## Mg₂ZnO₃ (space group I4/mmm), uniaxial strain ε = -0.8% along [100]
rigid-ion Morse (force field) results
remark: without LO-TO splitting
top zone-centre optical mode: 653 cm⁻¹

## ordered LiCl₀.₅Br₀.₅ (space group P3m1)
SevenNet-l3i5 (machine-learned potential) results
remark: without LO-TO splitting
top zone-centre optical mode: 369 cm⁻¹

## orthorhombic tridymite (silica) (space group C222₁), uniaxial strain ε = +1.6% along [100]
r2SCAN results
remark: without LO-TO splitting
top zone-centre optical mode: 1261 cm⁻¹
experiment: unstrained SiO2 (rutile (stishovite), P42/mnm): highest zone-centre phonon = 967 cm⁻¹ (Raman scattering)

## Y2FeAlO6 (space group P4/mmm)
PET-OMat-S (machine-learned potential) results
remark: without LO-TO splitting
top zone-centre optical mode: 810 cm⁻¹

## PbHf3Se8 (space group Cmmm)
PBEsol results
remark: without LO-TO splitting
top zone-centre optical mode: 237 cm⁻¹

## ordered MgSe₀.₂₅Te₀.₇₅ (space group Pm)
PBEsol results
remark: without LO-TO splitting
top zone-centre optical mode: 282 cm⁻¹

## cubic mercury telluride (space group F4̄3m), uniaxial strain ε = -0.8% along [110]
Stillinger-Weber (force field) results
remark: without LO-TO splitting
top zone-centre optical mode: 172 cm⁻¹
experiment: HgTe (zinc blende, F-43m): highest zone-centre phonon = 116 cm⁻¹ (film, 1.5 K, resonant Raman scattering)

## dihafnium sulfide (space group P6₃/mmc), under 8 GPa pressure
PBE results
remark: without LO-TO splitting
top zone-centre optical mode: 342 cm⁻¹

## ZrTi₂VSi₄ (space group Pmm2)
PET-OMAD-S (machine-learned potential) results
remark: without LO-TO splitting
top zone-centre optical mode: 418 cm⁻¹

## B₅N₃Sb₂ (space group R3m)
PET-MAD-S 1.6 (machine-learned potential) results
remark: without LO-TO splitting
top zone-centre optical mode: 1143 cm⁻¹

## ordered Hf₀.₅Zr₀.₅S₀.₅Se₁.₅ (space group P3m1), -0.75% (0001) biaxial strain
PBE+D3(BJ) results
remark: without LO-TO splitting
top zone-centre optical mode: 319 cm⁻¹

## Fe₂IrPt₃Ni₂ (space group Pmmm)
PET-OMat-S (machine-learned potential) results
remark: without LO-TO splitting
top zone-centre optical mode: 252 cm⁻¹

## TaWMoN₃ (space group R3), +1.5% biaxial strain parallel to (0001), zero out-of-plane strain
PBE results
remark: without LO-TO splitting
top zone-centre optical mode: 512 cm⁻¹

## ordered K₀.₆Na₀.₄Br (space group I4/mmm)
PET-MAD-S 1.6 (machine-learned potential) results
remark: without LO-TO splitting
top zone-centre optical mode: 168 cm⁻¹

## L12 lanthanum tristannide, uniaxial strain ε = +2.25% along [001]
PET-MAD-S 1.6 (machine-learned potential) results
remark: without LO-TO splitting
top zone-centre optical mode: 127 cm⁻¹

## TaGe (space group F4̄3m)
r2SCAN results
remark: without LO-TO splitting
top zone-centre optical mode: 244 cm⁻¹